With LDA, we obtain for B2 RuGa (at 1.5 GPa) an average DOS within approximately ±0.2 eV of the Fermi level of 0.861 states/eV per atom, a mean Fermi velocity ⟨vF⟩ of 4.942 10⁵ m/s, a polarization-averaged intraband plasma energy of 7.714 eV and a ρ0λ averaged over transport directions of 5.603 10⁻¹⁶ Ω m².

Calculations on anti-CdI2-type Ag2O with PBEsol yield an average DOS within approximately ±0.2 eV of the Fermi level of 0.630 states/eV per atom, a mean Fermi velocity ⟨vF⟩ of 3.842 10⁵ m/s, a Hill-averaged shear modulus GH of 28.83 GPa, an isotropic Young's modulus in the Voigt–Reuss–Hill (VRH) scheme of 80.32 GPa, a single-crystal elastic constant C11 of 149.4 GPa and a single-crystal elastic constant C12 of 87.28 GPa.

With AM05, we obtain for TaSiAs (space group P4/nmm) an average DOS within approximately ±0.2 eV of the Fermi level of 0.242 states/eV per atom.

Calculations on PtRhCu6 (space group P-6m2) with r2SCAN yield an average DOS within approximately ±0.2 eV of the Fermi level of 0.521 states/eV per atom.

Calculations on VWCN (space group R3m) with PBEsol yield an average DOS within approximately ±0.2 eV of the Fermi level of 0.441 states/eV per atom, a mean Fermi velocity ⟨vF⟩ of 4.608 10⁵ m/s, a polarization-averaged intraband plasma energy of 5.307 eV, an in-plane Drude plasma frequency of 6.164 eV, an intraband plasma frequency ωp (E ∥ c) of 2.918 eV and a ρ0λ averaged over transport directions of 8.905 10⁻¹⁶ Ω m².

Measurements on Mo (Im-3m) find a product of resistivity and mean free path of 7.7 10⁻¹⁶ Ω m² (film, 295 K, by Fuchs' model, Fuchs-Sondheimer fit of resistivity against thickness). Measurements on unstrained Mo (Im-3m) find a plasma energy of 7.2 eV (295 K, Drude fit). With PBE, we obtain for body-centered cubic Mo (+1.5% shear deformation between [001] and [110]) an average DOS within approximately ±0.2 eV of the Fermi level of 0.632 states/eV per atom, a mean Fermi velocity ⟨vF⟩ of 7.746 10⁵ m/s, a polarization-averaged intraband plasma energy of 8.532 eV, a ρ0λ averaged over transport directions of 6.099 10⁻¹⁶ Ω m² and a shear stress of 1.636 GPa.

With PBEsol, we obtain for ZrWSi (space group P3m1) an average DOS within approximately ±0.2 eV of the Fermi level of 0.544 states/eV per atom, a mean Fermi velocity ⟨vF⟩ of 4.044 10⁵ m/s, a Hill-averaged shear modulus GH of 36.20 GPa, an isotropic Young's modulus in the Voigt–Reuss–Hill (VRH) scheme of 100.9 GPa, a single-crystal elastic constant C11 of 206.8 GPa and a single-crystal elastic constant C12 of 106.0 GPa.

With LDA, we obtain for TaIr2Al (space group P4/mmm) an average DOS within approximately ±0.2 eV of the Fermi level of 0.412 states/eV per atom and a mean Fermi velocity ⟨vF⟩ of 7.266 10⁵ m/s.